{"compound": "C₁₀H₈Br₂Fe", "space_group": "P2₁, no. 4", "system": "at 4 GPa", "method": "r2SCAN+D3(BJ)", "volume per atom [Å³ per atom]": 9.5, "expt.": "C10H8Br2Fe (P21) at ambient pressure: volume = 11.53 Å³/atom (100 K, diffraction)"}
{"compound": "Co1 Ni1 Pt4", "space_group": "P4/nmm, no. 129", "method": "r²SCAN", "density of electronic states g(E) within roughly 0.4 eV on either side of the Fermi level [states/eV per atom]": 0.850, "spin polarisation in the vicinity of the Fermi level [%]": -47.62, "maximum atom-resolved spin moment [μ_B]": 2.192}
{"compound": "Bi2 Ca2 O7", "space_group": "C2/m, no. 12", "method": "r²SCAN", "remark": "doubtful", "m_h* (harmonic average over directions) [m0]": 2.629}
{"compound": "Mg1 S1", "space_group": "P3m1, no. 156", "method": "r2SCAN+D4", "calculated lowest direct bandgap [eV]": 4.192}
{"compound": "BAl4P4As", "space_group": "I-4", "method": "GFN1-xTB (tight binding)", "lowest zone-center optical phonon frequency (negative if imaginary) [cm-1]": 118.0}
{"compound": "Cd6BeS3Te4", "space_group": "R3m", "system": "at 2 GPa", "method": "HSE", "unit-cell edge length a [Å]": 4.271, "c [Å]": 74.35, "ρ [g/cm3]": 5.472, "average nearest-neighbour interatomic distance [Å]": 2.557, "shortest Be nearest-neighbour distance [Å]": 2.402, "longest Be–X distance (X = first-shell neighbor) [Å]": 2.556}
{"compound": "Sc4IrCu3", "space_group": "P4/mmm", "method": "r²SCAN", "volume per atom [Å³ per atom]": 16.8}
{"compound": "C8 Nb1 Si3 W4", "space_group": "P3m1, no. 156", "method": "MS-B86bl", "density of electronic states g(E) within roughly 0.4 eV on either side of the Fermi level [states/eV per atom]": 0.451}
{"compound": "Hf4 N4 O6 Ti1 Zr1", "space_group": "Cm, no. 8", "system": "at 2 GPa", "method": "GGA-PBEsol", "volume per atom [Å³ per atom]": 13.3}
{"compound": "Br2 Cl4 K2 Zr1", "space_group": "I4/m, no. 87", "method": "DFT-LDA", "enthalpy of formation [eV atom⁻¹]": -2.09}
{"compound": "moganite (SiO2)", "space_group": "C2/c", "system": "+1.6% biaxial strain in the (010) plane, other dimensions held", "method": "GGA-PBEsol", "effective mass of electrons [m0]": 0.51, "expt.": "SiO2 (amorphous): electron mass = 0.5 m_e (film, tunnelling effective mass, thermally grown thin oxide, Fowler-Nordheim tunnelling)"}
{"compound": "Ge2 Ni4 Si2 Zr3", "space_group": "Immm, no. 71", "system": "(010)-plane biaxial strain: +2%", "method": "r²SCAN", "volume per atom [Å³ per atom]": 14.9}
{"compound": "O2 Se1", "space_group": "Pmc2₁, no. 26", "system": "(010)-plane biaxial strain: +1%", "method": "HSE06+D3", "strong-absorption onset (α = 10 μm⁻¹) [eV]": 5.652, "589 nm reflectivity [%]": 9.732, "index of refraction at 589 nm": 1.907, "k (589 nm)": 0.000, "index of refraction at 193 nm": 2.392, "k (193 nm)": 0.880, "expt.": "unstrained O2 Se1 (P42/mbc): refractive index = 1.76 (at 589 nm)"}
{"compound": "N1 Ni3", "space_group": "P6₃22, no. 182", "system": "+0.5% [11̄00] uniaxial strain", "method": "r²SCAN", "volume per atom [Å³ per atom]": 9.6}
{"compound": "VPd2Cu", "space_group": "Fmmm", "method": "optB86b-vdW", "net magnetic moment μ [Bohr magnetons per atom]": 0.00}
{"compound": "Al1 B5 N3 P3", "space_group": "Cm, no. 8", "method": "GGA-PBEsol", "calculated band gap [eV]": 0.00}
{"compound": "MAX-phase Ti₂GaC", "system": "(112̄0)-plane biaxial strain: -1.5%", "method": "PBEsol+DMFT", "max. long-lived d moment (PM state) [μ_B]": 0.051, "largest equal-time local magnetic moment of any d shell [μ_B]": 1.550, "mass enhancement m*/m": 1.105}
{"compound": "Hf1 Rb4 Se4", "space_group": "I4̄2m, no. 121", "method": "HSE", "ρ [g/cm3]": 3.020, "average nearest-neighbour interatomic distance [Å]": 2.885, "unit-cell edge length a [Å]": 8.116, "c [Å]": 13.96, "average Se-site bond length (first coordination sphere) [Å]": 2.520}
{"compound": "Ba2Pd2SeS3", "space_group": "Ima2", "method": "optB88-vdW", "remark": "doubtful: it includes the strain energy of another functional's geometry", "enthalpy of formation [eV atom⁻¹]": -1.49}
{"compound": "Bi1 In1 Pb1", "space_group": "Cm, no. 8", "method": "HSE", "calculated band gap [eV]": 0.00}
{"compound": "Ag1 Cu4 Sn1", "space_group": "C2/m, no. 12", "method": "BEEF-vdW", "remark": "doubtful: it includes the strain energy of another functional's geometry", "enthalpy of formation [eV atom⁻¹]": 0.09}
{"compound": "Hf2 Se7 Te1 Zr2", "space_group": "Pm, no. 6", "system": "-0.75% [100] uniaxial strain", "method": "BEEF-vdW", "strain-induced change in total energy [meV atom⁻¹]": 0.466, "σ_uniaxial (tensile > 0) [GPa]": -0.670}
{"compound": "AgCuSnTe3", "space_group": "P21/m", "method": "r²SCAN", "unit-cell edge length a [Å]": 8.368, "unit cell dimension b [Å]": 4.325, "c [Å]": 8.821, "ρ [g/cm3]": 7.007, "average nearest-neighbour interatomic distance [Å]": 2.811, "angle β between the conventional lattice vectors a and c [deg]": 92.54}
{"compound": "Hg2 Mg3 Se5", "space_group": "I4̄m2, no. 119", "system": "ε_biax = +1.5% in the (001) plane, all other strains zero", "method": "GGA-PBEsol", "m_h* (harmonic average over directions) [m0]": 0.260, "strain-induced change in total energy [meV atom⁻¹]": 3.828, "mean biaxial stress (tension positive) [GPa]": 1.486}
{"compound": "Re2 S3 Sn2 Te5", "space_group": "P3m1, no. 156", "method": "rVV10", "density of electronic states g(E) within roughly 0.4 eV on either side of the Fermi level [states/eV per atom]": 0.720}
{"compound": "Ge2SeTe", "system": "sheet, +3% uniaxial strain along a shortest lattice vector", "method": "HSE", "calculated band gap [eV]": 0.86}
{"compound": "dimorphite (As4S3)", "space_group": "Pnma", "system": "at 1.5 GPa", "method": "rev-vdW-DF2", "volume per atom [Å³ per atom]": 23.4, "expt.": "As4S3 (Pnma) at ambient pressure: volume = 26.08 Å³/atom (diffraction)"}
{"compound": "KTlO", "space_group": "C2/m", "system": "-3.6% uniaxial strain along [010]", "method": "GGA-PBEsol", "effective mass of electrons [m0]": 0.38}
{"compound": "C10H10Br2O2", "space_group": "Cc", "method": "rVV10", "m_h* (harmonic average over directions) [m0]": 2.827}
{"compound": "Sb1 Se1 Tl1", "space_group": "Cm, no. 8", "method": "LAK", "calculated lowest direct bandgap [eV]": 0.700}
{"compound": "N2 Sc4 Te3", "space_group": "Pnma, no. 62", "system": "-3% [100] uniaxial strain", "method": "HSE", "volume per atom [Å³ per atom]": 22.2}
{"compound": "O4 Ru1 Si1", "space_group": "Cmmm, no. 65", "method": "r²SCAN", "enthalpy of formation [eV atom⁻¹]": -1.95}